* thallium tin chloride Tl<sub>2</sub>SnCl<sub>6</sub> (space group Fm-3m, cubic): r²SCAN enthalpy of formation -1.25 eV per atom
* LaCO (space group C2/m): r2SCAN with the gap of HSE06, with independent particles imaginary part of the film's refractive index at 193 nm 0.98, optical constant n of the film at a wavelength of 193 nm 2.97
* Ba<sub>2</sub>Si<sub>3</sub>O<sub>8</sub> (space group P2<sub>1</sub>/c, monoclinic): HSE06, with r2SCAN's spin-orbit correction theoretical energy gap of the photodiode's absorbing layer 6.30 eV
* lithium ruthenium oxide LiRuO<sub>3</sub> (space group R3c, rhombohedral), (11-20) surface plane: r²SCAN surface energy γ 1.30 J/m²
* Pd<sub>2</sub>BiPo (space group P-6m2, hexagonal): r2SCAN, from the Fermi surface mean intraband plasma frequency 5.77 eV
* magnesium cadmium tin phosphide MgCdSn<sub>2</sub>P<sub>4</sub> (space group I-4, tetragonal), temperature: 600, bands: hse06, carriers: electrons, doping: 19: strained cells' levels (r2SCAN, without spin-orbit coupling) deformation potential Ξ of the conduction band 5.2 eV
* copper indium gallium telluride Cu<sub>2</sub>InGaTe<sub>4</sub> (space group I-4, tetragonal), temperature: 600, bands: hse06, carriers: holes, doping: 19: strained cells' levels (r2SCAN, without spin-orbit coupling) DP constant for holes 2.3 eV
* hafnium boride Hf<sub>2</sub>B<sub>3</sub> (space group Cmcm, orthorhombic): the Boltzmann equation for a metal (on r2SCAN's electron-phonon coupling, with PBEsol's spin-orbit correction) electronic mean free path ℓ at room temperature from r²SCAN, with any spin–orbit coupling correction included 12.7 nm, intrinsic (phonon-limited) resistivity ρ at room temperature 14.96 micro-ohm cm, 300 K resistivity of 8-nm-wide square nanowires from r2SCAN, corrected for spin-orbit interaction where applicable 20.9 micro-ohm cm, electron transport relaxation time τ<sub>tr</sub> at room temperature (Drude model, r2SCAN, incl. any SOC correction) 18.4 fs, maximum-to-minimum directional resistivity ratio from r2SCAN with any spin-orbit coupling correction 1.65, phonon-limited resistivity at room temperature along the most conductive direction (r2SCAN, with any spin-orbit correction) 11.19 micro-ohm cm
* Gd4O4Se3 (space group Amm2): r²SCAN Debye-averaged speed of sound 2.37 km s⁻¹, maximum sound velocity over all directions 5.09 km s⁻¹, min. single-crystal sound speed (all directions) 0.99 km s⁻¹, polycrystalline specific acoustic impedance ρv_L 32.4 MRayl, minimum lattice thermal conductivity at room temperature (Cahill model) 0.64 W/m·K
* strontium gallium niobium oxide Sr<sub>2</sub>GaNbO<sub>6</sub> (space group I4/m, tetragonal): DD-r2SCANH with spin-orbit coupling theoretical bandgap energy 5.81 eV; vs observed: band gap = 3.8 eV (powder, diffuse reflectance)
* ruthenium niobium oxide RuNbO<sub>4</sub> (space group Cmmm, orthorhombic): r²SCAN (remark: the magnetic order is undecided) net magnetic moment μ 0.19 μB/atom
* Nb<sub>2</sub>SnC MAX phase: r²SCAN density 8.26 g/cc, energy relative to competing phases -34 meV atom⁻¹, cohesive energy per atom 6.40 eV per atom, electronic DOS g(E<sub>F</sub>) 0.41 per eV per atom; vs observed: density = 8.4 g/cm³
* magnesium cadmium selenide Mg<sub>4</sub>CdSe<sub>5</sub> (space group P3m1, trigonal), temperature: 900, carriers: electrons, doping: 19: r2SCAN's bands with HSE06's correction to the gap (with spin-orbit coupling) theoretical band gap including spin-orbit coupling 2.47 eV
* calcium zirconium oxide Ca<sub>4</sub>ZrO<sub>6</sub> (space group R-3c, rhombohedral): Boltzmann equation in r2SCAN proportion of κ<sub>L</sub> due to wave-like phonon tunnelling at room temperature (Boltzmann equation, r2SCAN) 37.70 %, lattice thermal conductivity anisotropy κ<sub>max</sub>/κ<sub>min</sub> at room temperature (r2SCAN) 1.8, lattice thermal conductivity along the least conductive direction at room temperature (r2SCAN) 1.65 W/m·K, mean relative phonon linewidth at room temperature (r2SCAN) 6.1 %, average lattice thermal conductivity at room temperature from the Boltzmann transport equation with r2SCAN 2.09 W/m·K
* Ruddlesden-Popper Ba<sub>2</sub>SnO<sub>4</sub> (space group I4/mmm, tetragonal): r²SCAN r2SCAN high-frequency relative permittivity 3.99
* CuGePS (space group R3m): r2SCAN+rVV10 phonon MFP at 50% of cumulative κ<sub>L</sub> at room temperature from the Boltzmann transport equation with r2SCAN 176.3 nm, four-phonon contribution to the total scattering rate of heat-carrying phonons at room temperature (BTE, r2SCAN) 13.0 %
* barium cadmium fluoride BaCdF<sub>4</sub> (space group I4<sub>1</sub>/amd, tetragonal): r2SCAN+rVV10 energy separation to the next conduction band at the CBM 3.05 eV, minimum splitting between the top two valence bands near the VBM 0.00 eV, m<sub>h</sub>* along the lightest direction 3.43 m0, hole effective mass in the heaviest direction 11.41 m0, depth of the highest opposite-spin valence state below the valence band maximum 0.00 eV, separation ΔE between the top valence band and the next lower band at the hole band edge 0.16 eV
* zincblende MgTe, temperature: 300: Boltzmann equation in r2SCAN+rVV10 average lattice thermal conductivity at room temperature (r2SCAN+rVV10) 15.23 W/m·K, κ<sub>lat</sub> along the lowest-conductivity axis (T = 300 K, BTE, r²SCAN) 15.23 W/m·K, ratio of maximum to minimum directional lattice thermal conductivity at room temperature from the Boltzmann transport equation with the r2SCAN functional 1.00, r2SCAN BTE mode-averaged phonon linewidth normalized by frequency at room temperature 0.83 %, proportion of κ<sub>L</sub> due to wave-like phonon tunnelling at room temperature (Boltzmann equation, r2SCAN) 0.72 %
* yttrium indium selenide YInSe<sub>2</sub> (space group R-3m, rhombohedral), (0001) surface plane: r2SCAN+rVV10 surface energy γ 0.23 J/m²
* Zn2SiSe4 (space group I-42m): Boltzmann equation in r2SCAN proportion of κ<sub>L</sub> due to wave-like phonon tunnelling at room temperature (Boltzmann equation, r2SCAN) 1.00 %, ratio of maximum to minimum directional lattice thermal conductivity at room temperature from the Boltzmann transport equation with the r2SCAN functional 1.54, κ<sub>lat</sub> along the lowest-conductivity axis (T = 300 K, BTE, r²SCAN) 6.39 W/m·K, r2SCAN BTE mode-averaged phonon linewidth normalized by frequency at room temperature 1.04 %, avg. lattice thermal conductivity (LTC) at room temperature with the r2SCAN meta-GGA 7.53 W/m·K
* tetragonal GeS<sub>2</sub> (space group I-42d, tetragonal): GGA-PBEsol atomic volume 23.5 A^3/atom; vs observed: volume = 22.88 Å³/atom (diffraction)
* Y5Re2O12 (space group C2/m): r2SCAN with the gap of HSE06, with independent particles imaginary part of the film's refractive index at 365 nm 0.18, optical constant n of the film at a wavelength of 365 nm 1.64
* NiSnO3 (space group R-3): r²SCAN atomic volume 11.1 A^3/atom
* Sc5AsSe4 (space group Immm): r²SCAN atomic volume 20.4 A^3/atom
* Zn3SeS2 (space group Imm2), temperature: 300: r²SCAN κ<sub>L</sub> along the highest-κ direction at room temperature (r2SCAN, BTE) 21.63 W/m·K, average lattice thermal conductivity κ<sub>L</sub> at room temperature without isotope scattering (Boltzmann transport equation, r2SCAN) 21.75 W/m·K, four-phonon contribution to the total scattering rate of heat-carrying phonons at room temperature (BTE, r2SCAN) 14.9 %, phonon MFP at 50% of cumulative κ<sub>L</sub> at room temperature from the Boltzmann transport equation with r2SCAN 229.6 nm, a-axis lattice thermal conductivity at room temperature (r2SCAN, phonon BTE) 21.63 W/m·K, r2SCAN lattice thermal conductivity κ<sub>L</sub> in the b direction at room temperature from the phonon Boltzmann equation 19.31 W/m·K
* orthorhombic BiCrO<sub>3</sub>: r2SCAN+U G 88 GPa, Young's modulus of elasticity 228 GPa
* lithium strontium zinc germanide Li<sub>2</sub>SrZn<sub>2</sub>Ge<sub>2</sub> (space group R-3m, rhombohedral): r²SCAN atomic volume 19.4 A^3/atom
* Zr<sub>4</sub>C<sub>3</sub>N (space group R-3m, rhombohedral): r2SCAN, for the best-conducting or the mean polarisation (remark: above a zero of ε1 at 1.36 eV that is too damped to count) ħω_p of the lowest plasmon (most conductive polarisation or polarisation average) 15.97 eV
* rock-salt YSe: a learned potential, quasi-harmonic to first order, on a structure that the potential relaxed and DFT didn't thermal expansion coefficient along the c axis at room temperature from a machine-learned potential 12.3 ×10⁻⁶ K⁻¹
* defect chalcopyrite CdAl<sub>2</sub>S<sub>4</sub>: HSE06, with r2SCAN's spin-orbit correction theoretical energy gap of the photodiode's absorbing layer 4.02 eV
* copper niobium oxide CuNbO<sub>3</sub> (space group C2/m, monoclinic): HSE theoretical bandgap energy 2.25 eV; vs observed: band gap = 2.0 eV (monoclinic)
* bismuth iron gallium oxide Bi<sub>2</sub>FeGaO<sub>6</sub> (space group P1, triclinic): r2SCAN+U bulk modulus B<sub>0</sub> 84 GPa